Formula; Symmetry; Case; lab value; Functional; Remark; Result
zinc-blende SrO; F-43m; -; SrO (NaCl type, Fm-3m): formation enthalpy -592 kJ/mol (298 K); DFT (r2SCAN); -; formation energy from the elements -2.8 eV per atom
B2 AlIr; Pm-3m, no. 221; (111)-plane biaxial strain: +1.5%, cell clamped out of plane; -; optB88-vdW; -; "DOS near E_F (about ±0.2 eV) 0.434 states/eV per atom; strain energy E_s 9.579 meV atom⁻¹; average in-plane stress (tensile positive) 6.914 GPa"
FeNb6Sb2; P-62m, no. 189; in the Nb6FeBi2 lattice; -; hybrid DFT (HSE06); -; calculated electronic band gap 0.0 eV
NbO9Sr3TaZn; P3m1, no. 156; -; -; DFT (PBEsol); -; calculated direct band gap 3.270 eV
CsVCl3; P63/mmc; +0.5% biaxial strain in the (0001) plane; -; M06-SX; doubtful: the run may have ended in a false, metastable or unconverged electronic or spin state; net magnetic moment μ 0.5 Bohr magnetons per atom
N4Sc2TaZr; P2/m, no. 10; -; -; DFT (LDA); -; DOS near E_F (about ±0.2 eV) 0.284 states/eV per atom
manganese tetraboride; Pnnm, no. 58; uniaxial [001] strain of +1.5%, laterally clamped; -; DFT (r2SCAN); -; net magnetic moment μ 0.1 Bohr magnetons per atom
Fe2In3; P-3m1, no. 164; -; -; hybrid DFT (HSE06); doubtful: it includes the strain energy of another functional's geometry; formation energy from the elements 0.2 eV per atom
vacancy-ordered double perovskite Br6Rb2Se; -; -; -; hybrid DFT (HSE06); -; average volume per atom 34 Å³/atom
coesite (silica); -; (100) in-plane biaxial strain of -1%; unstrained SiO2 (C2/c): volume 11.39 Å³/atom (diffraction); Vashishta (force field); -; average volume per atom 12 Å³/atom
Ti8AgPdZn2; I4/mmm; +1% uniaxial strain along [001]; -; DFT (r2SCAN); -; mean lateral strain ε_lat -0.413 %
C3H6Cl6Si3; P-1; -; a = 6.269, b = 8.241, c = 12.869 Å (single crystal, 293 K, single-crystal X-ray diffraction, on the paper's own axes); r2SCAN+D3(BJ); -; "lattice parameter a 6.227 Å; b lattice parameter 8.161 Å; lattice parameter c 12.65 Å; mass per unit volume 1.859 g/cm³; ⟨d_NN⟩ 1.541 Å; d_min(Si–first shell) 1.851 Å"
Bi2FeNb6; P-62m, no. 189; (11-20) in-plane biaxial strain of -4.5%; -; DFT (r2SCAN); -; "DOS near E_F (about ±0.2 eV) 0.742 states/eV per atom; strain energy E_s 47.75 meV atom⁻¹; average in-plane stress (tensile positive) -9.197 GPa"
hexagonal niobium diboride; -; -; -; PBEsol+DMFT; -; "maximum long-time d-shell magnetic moment in the paramagnetic phase 0.076 μ_B; largest instantaneous d-shell magnetic moment 1.676 μ_B; mass enhancement factor 1.063"
YNiIn; P63/mmc; -; -; PET-OMat-S (machine-learned potential); -; formation energy from the elements -0.4 eV per atom
Cr2N5Nb2Ta; Imm2, no. 44; -; -; r2SCAN+rVV10; -; net magnetic moment μ 0.5 Bohr magnetons per atom